Simulation summary

Compound  Space group  Case  Theory  Remark  ΔH$_f$ [eV/atom]  observed
Pd2Te2SeS  P3m1  P3m1 order with 25% unlike pairs  PBE+D3(BJ)  -  -0.30  -
Ta4CN2  I4/mmm  -  PW91  doubtful: it includes the strain energy of another functional's geometry  -0.84  -
rhombohedral Ti$_2$Ni$_2$AlP  R3m  -  r2SCAN  -  -0.75  -
tetragonal Y$_2$O$_2$Te  I4/mmm  -  MACE-MPA-0 (machine-learned potential)  -  -3.05  -
GaAl3As4  Cc  -  PET-OMAD-S (machine-learned potential)  -  -0.40  -
SnGe2Te3  I4/mmm  -  PBEsol  -  -0.14  -
monoclinic Br2InP2V  #6  -  PBE+D3(BJ)  -  -0.30  -
yuanjiangite (AuSn)  -  -  MS2  doubtful: it includes the strain energy of another functional's geometry  -0.23  formation enthalpy -30.5 kJ/mol (hexagonal, 298 K)
tetragonal PbBe$_2$Ge$_2$  P4/nmm  -  r2SCAN+D3(BJ)  doubtful: it includes the strain energy of another functional's geometry  0.33  -
CsBiMo2O8  P-3m1  -  PBEsol  -  -1.98  -
tetragonal LaSi$_2$TaO$_8$  I-4m2  -  PBEsol  doubtful: it includes the strain energy of another functional's geometry  -2.87  -
SrGeSb  R3  -  PBEsol  -  -0.45  -
orthorhombic LuTaO$_4$  Pnc2  -  SevenNet-l3i5 (machine-learned potential)  -  -3.26  -
CsAg3O2  P-3m1  -  MACE-MPA-0 (machine-learned potential)  -  -0.50  -
trigonal Ti$_3$Mo$_3$Al$_2$C$_4$  P-3m1  -  PBE  doubtful: it includes the strain energy of another functional's geometry  -0.57  -
trigonal Ru$_5$Ni  P-3m1  -  SevenNet-l3i5 (machine-learned potential)  -  0.08  -
rhombohedral Pt$_3$IrAl$_4$  R3  -  PBEsol  -  -0.96  -
monoclinic SnPtTe$_4$  C2/m  -  LDA  doubtful: it includes the strain energy of another functional's geometry  -0.25  -
tetragonal RuFe$_4$B$_2$Si  I4/mcm  -  PBE  -  -0.25  -
Ag2PbSnS4  C2/m  -  r2SCAN  -  -0.36  -
Rh2CuAl2  P3m1  -  PBEsol  -  -0.49  -
NiSb  F-43m  -  PBEsol  -  0.42  NiSb (P63/mmc): formation enthalpy -70.6 kJ/mol (give or take 0.019, at 298 K, by direct synthesis calorimetry)
orthorhombic ordered Hf$_{0.5}$Ti$_{0.5}$WSi$_2$  Pmm2  -  rev-vdW-DF2  -  -0.20  -
hexagonal Ta$_5$N$_6$  P6$_3$/mcm  -  WC  doubtful: it includes the strain energy of another functional's geometry  -1.27  -
trigonal GaAl$_2$As$_2$Sb  P3m1  -  PET-OMat-S (machine-learned potential)  -  -0.30  -
triclinic BiNiO$_3$  -  -  PBE+U  -  -1.37  -
Pb3ZrHf2O9  Cmmm  -  LDA  doubtful: it includes the strain energy of another functional's geometry  -2.74  -
trigonal NiAuAg$_2$In$_2$  P3m1  -  SevenNet-0 (machine-learned potential)  -  -0.03  -
tetragonal HfRuSe4  #123  -  PBEsol  -  -0.50  -
rhombohedral ordered In$_{0.5}$Ga$_{0.5}$Te  R3m  -  revPBE  doubtful: it includes the strain energy of another functional's geometry  -0.34  -
tetragonal BiVO$_4$  P-4m2  -  PBE  -  -1.39  -
cubic BaCdMgTeO$_6$  F-43m  -  PBEsol  -  -1.86  -